[PW91] rhombohedral ordered Hg0.4Mg0.6S0.8Se0.2 (space group R3m, #160): volume = 25.4 Å³/atom
[r2SCAN] orthorhombic SrHgO2 (space group Pnma, #62): volume = 15.8 Å³/atom [expt.: SrHgO2 (P3221): volume = 20.14 Å³/atom (diffraction)]
[MACE-MPA-0 (machine-learned potential)] Nb2O5 (space group Pbam): volume = 17.7 Å³/atom [expt.: Nb2O5 (C2/c): volume = 11.91 Å³/atom (diffraction)]
[PBEsol] cubic vanadium diselenide (VSe2) (space group Pa-3, #205), at p = 3 GPa: volume = 18.6 Å³/atom
[LDA] Ba2ZrSnO6 (space group P4/mmm), -2.4% biaxial strain in the (001) plane: volume = 13.6 Å³/atom
[PBE] orthorhombic TaTi3Si2Ge2 (space group Pmmm, #47), (100) plane strained biaxially by -1.5%: volume = 15.5 Å³/atom
[LDA] cubic CdSrHg2 (space group Fm-3m, #225): volume = 23.0 Å³/atom
[LDA] layered perovskite Sr2MoO4 (space group I4/mmm), at 4 GPa: volume = 13.2 Å³/atom